Simulation summary

| Crystal | Symmetry | Case | Method | Remark | Result | experimental value |
|---|---|---|---|---|---|---|
| Cu4NBr | P-43m | - | DFT-PBE | - | average electron effective mass 0.48 m_0 | - |
| MnNiAlSn | F-43m | - | AM05 | - | DOS within ~0.2 eV of EF 0.752 states/eV per atom; average Fermi velocity 2.828 10⁵ m/s; spin polarisation near the Fermi level -65.20 %; largest local spin magnetic moment μ_spin 3.210 μ_B | - |
| HfTiN2 | P4/mmm | -1% biaxial strain in the (100) plane | PET-OMat-S (machine-learned potential) | - | average volume per atom 10.6 A^3/atom | - |
| CSi3 | P3m1 | uniaxial strain ε = -0.5% along [0001] | Tersoff (force field) | without LO-TO splitting | highest optical phonon frequency at Γ 865 cm-1 | - |
| SnGe3S4 | C2/m | (001) in-plane biaxial strain of -2% | DFT-PBEsol | - | average volume per atom 19.7 A^3/atom | - |
| Fe2CoPt | Pmmm | on the lattice of Fe2CoCu | DFT-PBEsol | - | average nearest-neighbor distance ⟨dNN⟩ 2.375 Å; Pt-site bond length averaged over the 12 nearest neighbours 2.526 Å | - |
| Ge3Si | C2/m | - | Tersoff (force field) | - | average volume per atom 21.9 A^3/atom | - |
| zinc-blende AlP | F-43m | - | DFT (LDA) | - | orientationally averaged effective hole mass (harmonic average) 0.334 m_0 | - |
| W4Se5Te3 | P3m1 | - | PBE+D3(BJ) | doubtful | average electron effective mass 0.44 m_0 | - |
| YScAl2N4 | P2/m | - | SevenNet-0 (machine-learned potential) | - | average volume per atom 10.9 A^3/atom | - |
| platinum palladium germanide (PtPdGe2) | Pmc2_1 | uniaxial strain ε = +2% along [001] | DFT-PBE | - | DOS within ~0.2 eV of EF 0.269 states/eV per atom | - |
| WHfO4 | Cmmm | on the lattice of WTiO4 | DFT-PBE | - | DOS within ~0.2 eV of EF 0.575 states/eV per atom | - |
| YRh5 | P6/mmm | - | SevenNet-0 (machine-learned potential) | - | formation energy from the elements -0.32 eV per atom | - |
| niobium oxide (Nb2O5) | Pbam | (001) biaxial strain, ε∥ = +1.5%, ε⊥ = 0 | DFT-r2SCAN | - | ΔE vs. the undeformed cell 2.964 meV/atom; mean in-plane normal stress in the tension-positive convention 1.873 GPa | - |
| ZrSSe | - | freestanding sheet | DFT (LDA) | - | calculated band-gap energy 0.50 eV | - |
| barium lead zirconium oxide (BaPbZr2O6) | Pmm2 | uniaxial strain ε = +1.6% along [001] | DFT-PBEsol | doubtful | orientationally averaged effective hole mass (harmonic average) 1.800 m_0 | - |
| RuO2 | I41/amd | - | DFT-PBE | doubtful: it includes the strain energy of another functional's geometry | ΔE relative to the rutile structure 179.6 meV/atom | - |
| ZnSiPAs | P3m1 | - | PBEsol+D3(BJ) | - | average volume per atom 19.7 A^3/atom | - |
| Sc2NbSbO8 | Cm | - | DFT-PBEsol | - | average electron effective mass 0.97 m_0 | - |
| LuNbO4 | P-4m2 | at 10 GPa | GW (G0W0@PBE) | doubtful: the step to a band edge, which was taken from another method's bands, may not hold here | calculated min. direct gap 1.322 eV | - |
| Mo4S5Se3 | Pm | (001) in-plane biaxial strain of -2.4% | PET-OMAD-S+D3(BJ) (machine-learned potential) | - | average volume per atom 16.6 A^3/atom | - |
| ScInAlN3 | P-3m1 | - | DFT-PBE | - | low-frequency dielectric constant 37.2 | - |
| chromium molybdenum oxide (Cr2MoO9) | Cmmm | at the lattice parameters of W2MoO9 | DFT (LDA) | - | magnetic moment per atom 0.00 μB per atom | - |
| yttrium indium nitride (YInN2) | P4/nmm | - | DFT-PBE | - | lowest ω_opt(Γ) (< 0 if imaginary) 89.21 cm-1 | - |
| NaCoZr2F11 | C2/m | - | DFT-PBE | - | largest local spin magnetic moment μ_spin 2.709 μ_B | - |
| hexagonal close-packed Al | - | strained +4.5% in shear between [1-100] and [11-20] | DFT-PBE | - | lowest ω_opt(Γ) (< 0 if imaginary) 139.3 cm-1 | - |
| LiSbO2 | R-3m | - | DFT-PBE | - | average electron effective mass 0.38 m_0 | - |
| 1T-NbTe2 | P-3m1 | - | PBE+D3(BJ) | without LO-TO splitting | highest optical phonon frequency at Γ 259 cm-1 | NbTe2 (monoclinic distorted 1T, C2/m): highest zone-centre phonon = 254.1 cm⁻¹ (Raman spectroscopy) |
| rock-salt InN | Fm-3m | on the lattice of ZrN | DFT-PBEsol | - | bulk elastic modulus 238 GPa | unstrained InN (rocksalt, Fm-3m): bulk modulus = 170 GPa |
| Ni2PAs | C2/m | at 6 GPa | DFT-PBEsol | - | average volume per atom 12.6 A^3/atom | - |
| HfTi3O8 | Pmm2 | - | DFT-PBE | - | calculated density 4.936 g/cm3; average nearest-neighbor distance ⟨dNN⟩ 1.895 Å; a-axis length 3.802 Å; b 6.204 Å; unit cell dimension c 6.420 Å; Ti-site bond length averaged over the 4 nearest neighbours 1.914 Å | - |
| lithium lead silicide (Li2PbSi) | P6_3/mmc | - | DFT-PBEsol | - | a-axis length 4.841 Å; unit cell dimension c 8.561 Å; calculated density 4.762 g/cm3; average nearest-neighbor distance ⟨dNN⟩ 2.796 Å; min. Si–1NN distance 2.795 Å; longest Si–X distance (X = first-shell neighbor) 3.125 Å | - |